formula & space group & case & functional & remark & volume [Å3/atom] & experiment \\
\hline
VCr₂AlO₆ & No. 146 & +2% biaxial strain in the (0001) plane & SevenNet-0+D3(BJ) (machine-learned potential) & not the ground state & 10.1 & - \\
P-Ti₃AlC & - & - & r2SCAN meta-GGA & - & 14.5 & - \\
cubic barium titanate & No. 221 & - & DFT (PBEsol) & - & 12.6 & volume = 12.86 Å³/atom (diffraction) \\
ordered In₀.₇₅Al₀.₂₅Sb₀.₂₅As₀.₇₅ & No. 25 & - & PET-MAD-S 1.6 (machine-learned potential) & - & 28.6 & - \\
Cd2HgZnS4 & P3m1 & P3m1 order with 40% unlike pairs & PET-OMat-S (machine-learned potential) & - & 24.9 & - \\
ScAl₃C₃ & No. 194 & - & CHGNet 0.3.0 (machine-learned potential) & - & 11.7 & volume = 11.68 Å³/atom (diffraction) \\
trigonal tellurium & - & - & r²SCAN+D4 & - & 34.6 & volume = 34.00 Å³/atom (diffraction) \\
SnGeSi14 & Amm2 & - & GFN1-xTB (tight binding) & - & 22.6 & - \\
LaAgPbSb & No. 129 & +3% biaxial strain in the (110) plane & PET-OMAD-S (machine-learned potential) & - & 27.0 & - \\
PbZnS₂ & No. 187 & - & DFT (PBEsol) & - & 25.5 & - \\
CsLiSnN₂ & No. 115 & +1% biaxial strain in the (001) plane & DFT (PBEsol) & - & 19.3 & - \\
Li₅VO₄ & No. 31 & - & PBE+U & - & 9.6 & - \\
Ba2ZrTiO6 & P4/mmm & at 10 GPa & PET-MAD-S 1.6 (machine-learned potential) & - & 13.1 & - \\
GaAl2N3 & Cm & +3.6% biaxial strain in the (001) plane & CHGNet 0.3.0 (machine-learned potential) & - & 11.3 & - \\
δ-tantalum nitride & No. 225 & - & DFT (PBE) & - & 10.8 & TaN (P6/mmm): volume = 11.31 Å³/atom (diffraction) \\
LuPb₂AsS₆ & No. 123 & - & DFT (PBEsol) & - & 23.9 & - \\
L12 TaIr₃ & - & - & DFT (PBE) & - & 15.1 & volume = 14.67 Å³/atom (diffraction) \\
Ga₂AlSbAs₂ & No. 156 & - & PET-OMat-S+D3(BJ) (machine-learned potential) & - & 25.0 & - \\
lonsdaleite germanium & - & - & GFN1-xTB (tight binding) & - & 24.3 & Ge (Fd-3m): volume = 22.63 Å³/atom (diffraction) \\
C14 HfFe2 & P63/mmc & at 5 GPa & CHGNet 0.3.0 (machine-learned potential) & - & 13.8 & - \\
chalcopyrite MgSiN2 & I-42d & at 5 GPa & DFT (PBE) & - & 10.5 & - \\
ordered Nb₀.₅Ta₀.₅Mo & No. 225 & - & PET-OMat-S (machine-learned potential) & - & 16.9 & - \\
NaAuBr2 & R-3m & at 0.5 GPa & WC & - & 24.3 & - \\
InGaAlN3 & Imm2 & +1.2% biaxial strain in the (001) plane & DFT (PBEsol) & - & 12.4 & - \\
MgZn₂O₃ & No. 8 & Cm order with 39% unlike pairs & PBEsol+D3 & - & 11.8 & - \\
Bi₂S₃ (bismuth sulfide) & No. 166 & -0.75% biaxial strain in the (0001) plane & optB88-vdW & - & 26.8 & unstrained Bi2S3 (Pnma): volume = 25.11 Å³/atom (diffraction) \\
BaSnF6 & R-3 & - & revPBE & doubtful: it relaxed to a cell whose proportions differ from the given one's by over 8% & 20.0 & - \\
ordered Sn₀.₁₂₅Si₀.₃₇₅Ge₀.₅ & No. 38 & +2.4% biaxial strain in the (010) plane & MACE-MPA-0 (machine-learned potential) & - & 24.1 & - \\
Cd2AsBr & P3m1 & +0.5% biaxial strain in the (0001) plane & DFT (PBE) & - & 33.3 & - \\
ordered Sc₀.₇₅In₀.₂₅N & No. 166 & at 10 GPa & PET-OMAD-S (machine-learned potential) & - & 11.0 & - \\
In2GaAlS6 & P-6m2 & - & DFT (PBE) & - & 21.6 & - \\
Pb₄Sb₂O & No. 139 & - & DFT (PBEsol) & - & 27.6 & - \\